PBEsol gives Hf2Sn2S7Se (Cm) (+3% uniaxial strain along [001]) a calculated band gap of 0.0 eV. LDA predicts that Nb2SSe3 (P3m1) has a density of states within about 0.2 eV of the Fermi level of 0.927 states/eV per atom. PBEsol predicts that kappa-phase Hf9W4S has a lattice constant a of 8.584 Å, a lattice constant c of 8.490 Å, a density of 14.55 g/cm³, a mean distance to the nearest neighbour of 2.702 Å, a shortest distance from Hf to its first shell of neighbours of 2.638 Å and a longest distance from Hf to its first shell of neighbours of 3.216 Å. TASK predicts that vacancy-ordered double perovskite Rb2PtCl6 has a calculated band gap of 2.4 eV. PET-MAD-S 1.6 (machine-learned potential) predicts that BeSnCTe (I212121, No. 24) has a volume of 19 Å³/atom. LDA gives ScGaN2 (C2, No. 5) (remark: doubtful: it includes the strain energy of another functional's geometry) an energy of formation of -1.5 eV/atom. PBEsol predicts that Hf3TiO8 (P-43m, No. 215) (remark: doubtful) has a hole mass (harmonic mean over directions) of 2.304 m_e. PBE gives PdCuSn2 (P-3m1, No. 164) a density of states within about 0.2 eV of the Fermi level of 0.331 states/eV per atom and a mean Fermi velocity of 10.27 10⁵ m/s. LDA gives t-HfO2 an elastic constant C33 of 383.1 GPa and an elastic constant C44 of 44.07 GPa. PBEsol predicts that ZnSnAl4O8 (C2/m, No. 12) ((001)-plane biaxial strain: +1.5%) has a volume of 11 Å³/atom. PBEsol predicts that AuGa3 (Pm-3n, No. 223) (under an applied pressure of 2.5 GPa) has a volume of 17 Å³/atom. PBEsol gives TiV4Si3 (I4/mcm) (remark: doubtful: the average over energy may be far from the value at the Fermi level itself, and can even change the other way) a density of states within about 0.4 eV of the Fermi level of 0.835 states/eV per atom. PBEsol gives Sn3Si5C4 (P3m1) a volume of 16 Å³/atom. AM05 predicts that LaCuOSe (P4/nmm, No. 129) (-1.5% biaxial strain parallel to (110), zero out-of-plane strain) has a hole mass (harmonic mean over directions) of 0.553 m_e, an energy relative to the unstrained cell of 4.579 meV/atom and a mean in-plane stress, positive in tension of -2.943 GPa. Experiment gives LaCuOSe (P4/nmm) a hole mass of 1.6 m_e (1.7e+21 carriers per cm³, 298 K, Mg-doped, degenerate p-type, epitaxial film, free-carrier absorption). revPBE+D3 gives SnCuO2 (P4mm, No. 99) (remark: doubtful: it includes the strain energy of another functional's geometry) an energy of formation of -0.7 eV/atom. PBE+D3(BJ) predicts that K2CuGaBr6 (Fm-3m) (at 3 GPa) has a volume of 26 Å³/atom. PBE gives InHgAsS3 (Cc) (+1.5% biaxial strain in the (001) plane) (remark: doubtful) a mean electron mass of 0.48 m_e. PBEsol predicts that CdMnTe2 (Cm, No. 8) has a lattice constant a of 7.693 Å, a lattice constant b of 4.518 Å, a lattice constant c of 7.732 Å, a density of 5.532 g/cm³, a mean distance to the nearest neighbour of 2.703 Å and a β of the conventional cell of 109.3 °. SevenNet-l3i5 (machine-learned potential) predicts that LuYNi4Si4 (C2/m) (remark: without LO-TO splitting) has a top optical phonon of 409 cm-1. MACE-MPA-0 (machine-learned potential) gives Ba2TiNbO6 (P4/mmm, No. 123) a volume of 14 Å³/atom. r2SCAN gives CdHg2ZnTe4 (Pmm2, No. 25) (ε_[001] = +1.2%, uniaxial) an energy relative to the unstrained cell of 0.441 meV/atom and a uniaxial stress, positive in tension of 0.332 GPa. PBEsol predicts that In2GaAlSe6 (P-6m2, No. 187) has a lowest optical phonon at the zone centre (negative if imaginary) of -119.1 cm⁻¹. PBEsol gives Ni (Fm-3m) a volume of 10 Å³/atom. When Ni (Fm-3m) is measured, the volume is 10.94 Å³/atom (293 K, diffraction). PBE gives CrB2 (P6/mmm, No. 191) (lattice parameters set to MoB2 values) a density of states within about 0.2 eV of the Fermi level of 0.687 states/eV per atom, a mean Fermi velocity of 2.675 10⁵ m/s, a spin polarisation near the Fermi level of 58.18 % and a largest spin moment on one atom of 1.884 μB. In the lab, unstrained CrB2 (hexagonal C32 (AlB2-type), P6/mmm) shows an ordered moment of 0.5 μB (single crystal, for Cr, neutron scattering).